Computed values

When Co₂FeGa (Fm3̄m) (+0.75% uniaxial strain along [111]) is calculated with HSE (remark: without LO-TO splitting), the maximum zone-center phonon frequency (no LO-TO splitting) is 253 1/cm. When Ca4Pt2FeNiN2 (I4/mmm) (-1.6% biaxial strain in the (001) plane) is calculated with MACE-MPA-0 (machine-learned potential) (remark: without LO-TO splitting), the maximum zone-center phonon frequency (no LO-TO splitting) is 741 1/cm. When ordered In₀.₄Ga₀.₆P₀.₈Sb₀.₂ (R3m) (+1.6% biaxial strain in the (0001) plane, other dimensions held) is calculated with PET-MAD-S 1.6 (machine-learned potential) (remark: without LO-TO splitting), the maximum zone-center phonon frequency (no LO-TO splitting) is 362 1/cm. When BaSnF6 (Cmme) is calculated with GGA-PBEsol (remark: without LO-TO splitting), the maximum zone-center phonon frequency (no LO-TO splitting) is 530 1/cm. We ran PET-OMat-S (machine-learned potential) on AsGa₂InN₂ (P3m1) (at 15 GPa) (remark: without LO-TO splitting) and found that its maximum zone-center phonon frequency (no LO-TO splitting) is 683 1/cm. We ran r²SCAN on Ag2CrO2 (P-3m1) (remark: without LO-TO splitting) and found that its maximum zone-center phonon frequency (no LO-TO splitting) is 582 1/cm. Experiment gives unstrained PbTiO3 (tetragonal perovskite, P4mm) a highest zone-centre phonon of 626.8 cm⁻¹ (ceramic, 300 K, unpolarised Raman). When PTO (PbTiO₃) (Pm3̄m) (on the lattice of PbWO3) is calculated with PET-MAD-S 1.6 (machine-learned potential) (remark: without LO-TO splitting), the maximum zone-center phonon frequency (no LO-TO splitting) is 438 1/cm. When 2-manganese tetraphosphide is calculated with GGA-PBEsol (remark: without LO-TO splitting), the maximum zone-center phonon frequency (no LO-TO splitting) is 543 1/cm. When wurtzite magnesium telluride (P6₃mc) (-1% uniaxial strain along [11-20]) is calculated with BLYP (remark: without LO-TO splitting), the maximum zone-center phonon frequency (no LO-TO splitting) is 248 1/cm. When HfRh2Cu (P4/mmm) is calculated with rev-vdW-DF2 (remark: without LO-TO splitting), the maximum zone-center phonon frequency (no LO-TO splitting) is 207 1/cm. When CuMoNb₂Ru₄ (P4/mmm) is calculated with GGA-PBEsol (remark: without LO-TO splitting), the maximum zone-center phonon frequency (no LO-TO splitting) is 256 1/cm. We ran r²SCAN on Co2NiAl (P4/mmm) (-2% uniaxial strain along [110]) (remark: without LO-TO splitting) and found that its maximum zone-center phonon frequency (no LO-TO splitting) is 378 1/cm.